First-principles data

Compound & Space group & System & Method & Remark & Result & observed \\
\hline
orthorhombic Ba2Ag2Al & Immm & - & DFT-HSE06 & without LO-TO splitting & top zone-centre optical mode 207 cm^-1 & - \\
ScAsO4 & Cmmm & - & DFT-PBEsol & - & lowest zone-centre optic mode frequency (negative when imaginary) 109.5 cm^-1 & - \\
tetragonal Ba2AuAl7 & P-4m2 & - & SCAN & - & mean atomic volume 22.9 Å^3/atom & - \\
orthorhombic RbKBr2F2 & Cmcm & - & r²SCAN+D3(BJ)-ATM & - & mean atomic volume 24.9 Å^3/atom & - \\
hexagonal AlB2 (aluminum diboride) & P6/mmm & uniaxial [0001] strain of -0.5% & DFT-PBEsol & - & mean atomic volume 8.4 Å^3/atom & - \\
Fr2LaInI6 & Fm-3m & - & PET-MAD-S 1.6 (machine-learned potential) & - & mean atomic volume 54.2 Å^3/atom & - \\
tetragonal TiPtPd2 & P4/mmm & - & PET-OMAD-S (machine-learned potential) & - & ΔE_f -0.76 eV/atom & - \\
orthorhombic WV3C4 & Pmm2 & constrained to the WMo3C4 lattice & DFT-HSE06 & - & density of states within about 0.2 eV of the Fermi energy 0.522 states/eV per atom & - \\
orthorhombic Ag3PS4 (silver tetrathiophosphate) & Pmn21 & ε_biax = +1% in the (001) plane & DFT-PBEsol & - & mean atomic volume 20.8 Å^3/atom & unstrained Ag3PS4 (Pmn21): volume = 21.32 Å³/atom (diffraction) \\
rhombohedral ZnAlAsSe & R3m & -1.5% equibiaxial strain in (0001), other strain components zero & DFT-r2SCAN & - & mean distance to the closest neighbouring atom 2.413 Å; shortest Zn–X distance (X in the first shell) 2.407 Å; d_max from Zn to its first coordination shell 2.459 Å & - \\
MoSi2-type Au2Al & - & ε_biax = +3% in the (110) plane & DFT-PBEsol & - & mean atomic volume 16.5 Å^3/atom & - \\
orthorhombic Sn2HfSiO8 & Cmmm & - & B1WC & - & computed lowest direct band-gap energy E_dir 3.804 eV & - \\
orthorhombic VMoGe4 & Cmmm & - & OFR2 & - & mean atomic volume 14.7 Å^3/atom & - \\
CaAlAsO & P63mc & - & N12-SX & - & computed bandgap energy 2.90 eV & - \\
hexagonal LaNiAs & P63/mmc & - & DFT-PBEsol & without LO-TO splitting & top zone-centre optical mode 239 cm^-1 & - \\
Te & P3221 & - & r²SCAN+D3(BJ) & - & mean atomic volume 37.4 Å^3/atom & - \\